trigonal Al$_{2}$B$_{2}$N$_{3}$Sb (space group P3m1) was studied in PBE+D3(BJ), where its electronic DOS in a window of about ±0.4 eV centered on the Fermi energy equals 0.107 states/eV per atom. trigonal In$_{3}$GaAl$_{2}$N$_{6}$ (space group P3m1) ((11$\bar{2}$0) biaxial strain, ε = +2.4%) was studied in HSE06@PBE, where its calculated band gap equals 1.32 eV. Within revTPSS, monoclinic ordered Ta$_{0.2}$Nb$_{0.8}$N (space group C2/m) is found to have an electronic DOS in a window of about ±0.2 eV centered on the Fermi energy of 0.367 states/eV per atom. Within PBEsol, monoclinic HfMoTi$_{2}$O$_{8}$ (space group C2/m) is found to have a magnetization M of 0.16 μ_B/atom. Within PBE, wurtzite aluminum nitride is found to have a min. optical phonon freq. at Γ (imag. as negative) of 237.3 cm-1, a mean clamped-ion dielectric constant of 4.542, a direction-averaged n(0) of 2.131 and a refractive index difference n$_{e}$ − n$_{o}$ of 0.051. Experimentally, AlN (P63mc) has an electronic permittivity of 4.6 and a refractive index of 2.2. Within HSE06@PBE, trigonal SrCd$_{2}$As$_{2}$ (space group P$\bar{3}$m1) ((0001) plane strained biaxially by +2.4%, remaining dimensions unchanged) is found to have a calculated smallest valence-to-conduction band gap at the same k-point of 0.636 eV. Within MACE-MPA-0 (machine-learned potential), rhombohedral ordered RuGe$_{0.25}$Si$_{0.75}$ (space group R3) is found to have a VRH shear modulus G of 107.3 GPa, a modulus of elasticity (Hill average) of 266.1 GPa, a C11 of 341.6 GPa, a C12 of 110.5 GPa, a C13 of 73.24 GPa and a C33 of 341.3 GPa. CuInSe2 (space group P-4m2) was studied in PBE+D3(BJ), where its atomic volume equals 24.4 Å³/atom. Experimentally, CuInSe2 (I-42d) has a volume of 24.24 Å³/atom (diffraction). tetragonal NaAgO (space group I4/mmm) was studied in HSE06@PBE, where its calculated band gap equals 2.35 eV. alpha-quartz silica (space group P3$_{1}$21) was studied in HSEsol, where its calculated smallest valence-to-conduction band gap at the same k-point equals 7.754 eV. When SiO2 (P42/mnm) is measured, the optical gap is 8.75 eV (single crystal, 290 K, optical absorption threshold). Within MACE-MPA-0 (machine-learned potential), hexagonal TaMnFe$_{4}$ (space group P$\bar{6}$m2) is found to have a VRH shear modulus G of 82.41 GPa, a modulus of elasticity (Hill average) of 209.8 GPa, a C11 of 266.4 GPa, a C12 of 101.3 GPa, a C13 of 89.10 GPa and a C33 of 295.7 GPa. Within PBEsol, PdNiSi2 (space group Pmc21) is found to have a first-shell Pd bond distance (max.) of 2.786 Å. A 2D sheet of Hf$_{3}$NbSe$_{8}$ was studied in PW91, where its calculated band gap equals 0.00 eV. Within PET-MAD-S 1.6 (machine-learned potential), Si5Ge3Sn2 (space group R3m) (-2.4% uniaxial strain along [0001]) is found to have an atomic volume of 23.4 Å³/atom. monoclinic SnSiN$_{2}$O (space group Cc) was studied in SevenNet-0+D3(BJ) (machine-learned potential), where its min. optical phonon freq. at Γ (imag. as negative) equals 106.6 cm-1. Within HSE03, tetragonal BaPbTi$_{2}$O$_{6}$ (space group P4/mmm) is found to have a calculated smallest valence-to-conduction band gap at the same k-point of 2.960 eV. Within r2SCAN, monoclinic ordered PtGe$_{0.25}$Si$_{0.75}$ (space group Pm) (remark: doubtful: it includes the strain energy of another functional's geometry) is found to have a heat of formation of -0.61 eV/atom. Within Stillinger-Weber (force field), rhombohedral ordered CdS$_{0.6}$Se$_{0.4}$ (space group R3m) ((11$\bar{2}$0) biaxial strain, ε = -0.5%) is found to have an atomic volume of 25.8 Å³/atom. Within PBEsol, TlGaTi2S6 (space group Pmm2) (-1.5% uniaxial strain along [100], other dimensions held) is found to have a mean distance to the closest neighbouring atom of 2.329 Å, a shortest bond length from Ti to its first coordination sphere of 2.129 Å and a first-shell Ti bond distance (max.) of 2.578 Å. tetragonal lithium indium diselenide (LiInSe$_{2}$) (space group P$\bar{4}$m2) was studied in r2SCAN (remark: without LO-TO splitting), where its top zone-centre optical mode equals 341 cm-1. orthorhombic ordered Hf$_{0.25}$Zr$_{0.75}$O$_{2}$ (space group Amm2) ([001]–[010] shear strain: +5.4%) was studied in PBEsol, where its E$_{strained}$ − E$_{unstrained}$ equals 3.214 meV atom⁻¹ and its stress in shear equals 1.624 GPa. Within r2SCAN, hexagonal manganese sulfide (MnS) (space group P6$_{3}$/mmc) (-3.6% uniaxial deformation along [0001]) is found to have a magnetization M of 0.00 μ_B/atom. Within PET-OMat-S (machine-learned potential), trigonal ordered W$_{0.5}$Mo$_{0.5}$N (space group P$\bar{3}$m1) (-3% uniaxial deformation along [1$\bar{1}$00]) is found to have an E$_{strained}$ − E$_{unstrained}$ of 14.25 meV atom⁻¹ and a σ (uniaxial, tension positive) of -15.29 GPa. Within PBE, wurtzite Si$_{0.5}$Ge$_{0.5}$ (remark: without LO-TO splitting) is found to have a top zone-centre optical mode of 395 cm-1. In the lab, Si0.5Ge0.5 (diamond-type random alloy, Fd-3m) shows a highest zone-centre phonon of 490 cm⁻¹ (film, 300 K, Raman scattering).